Simulation summary

rhombohedral BaTiO3 in R3m (+3% uniaxial strain along [0001], other dimensions held) was studied in PW91, where its calculated band-gap energy equals 2.48 eV. When unstrained BaTiO3 (tetragonal, P4mm) is measured, the band gap is 3.3 eV.

Ti2PbSrO6 in I4mm, #107 was studied in GLLB-SC, where its calculated band-gap energy equals 3.50 eV. In experiments on Pb0.5Sr0.5TiO3 (alloy), the optical gap is 3.55 eV (film).

Within r2SCAN0, GaScYN3 in Imm2, #44 (using the YScInN3 cell parameters) is found to have a calculated band-gap energy of 3.26 eV.

CdCrO4 in I41/amd was studied in RPBE, where its calculated band-gap energy equals 1.97 eV.

HfZnAu2S4 in I-42m, #121 was studied in WC, where its calculated band-gap energy equals 1.08 eV.

half-Heusler TiNiSn in F-43m (+1.5% biaxial strain in the (001) plane) was studied in PBE, where its calculated band-gap energy equals 0.35 eV.

WPb3S6 in Fm-3m, #225 (using the Ba3WS6 cell parameters) was studied in HSE06, where its calculated band-gap energy equals 0.33 eV.

NbYBa2O6 in Fm-3m, #225 ((110)-plane biaxial strain: -1.5%) was studied in PBEsol, where its calculated band-gap energy equals 2.88 eV. Measurements on unstrained NbYBa2O6 (Fm-3m) find a band gap of 3.8 eV (powder, diffuse reflectance).